trigonal RaPbTeO$_{6}$ (space group P312, trigonal) by PET-MAD-S 1.6 (machine-learned potential) => V/N 17.2 Å3/atom
hexagonal Sc$_{3}$Pd$_{2}$Ga$_{4}$ (space group P-6, hexagonal) by r²SCAN => V/N 17.3 Å3/atom
monoclinic LiMnF$_{4}$ (space group P2$_{1}$/c, monoclinic) by MACE-MPA-0 (machine-learned potential) => V/N 11.8 Å3/atom
monoclinic ordered CsMgZn$_{3}$As$_{1.5}$P$_{1.5}$ (space group C2, monoclinic) by SevenNet-l3i5 (machine-learned potential) => V/N 24.1 Å3/atom
orthorhombic TaWAl$_{6}$ (space group Cmmm, orthorhombic) by r²SCAN => V/N 15.2 Å3/atom
orthorhombic Ta$_{5}$W$_{6}$Mo (space group Immm, orthorhombic) by SevenNet-0 (machine-learned potential) => V/N 16.9 Å3/atom
rock-salt CrN by PBEsol (remark: not the ground state) => V/N 8.3 Å3/atom; vs lab value: volume 8.92 Å³/atom (diffraction)
monoclinic PbZnCd$_{2}$SSe$_{3}$ (space group Pm, monoclinic) by HSE06 => V/N 28.3 Å3/atom